Simulation summary

* Hf3Ta2Nb2N7 in R3m: PET-OMAD-S (machine-learned potential) heat of formation -1.48 eV/atom
* zinc-blende gallium phosphide: PBE volume per atom 20.8 Å³/atom [experimental value: volume = 20.24 Å³/atom (diffraction)]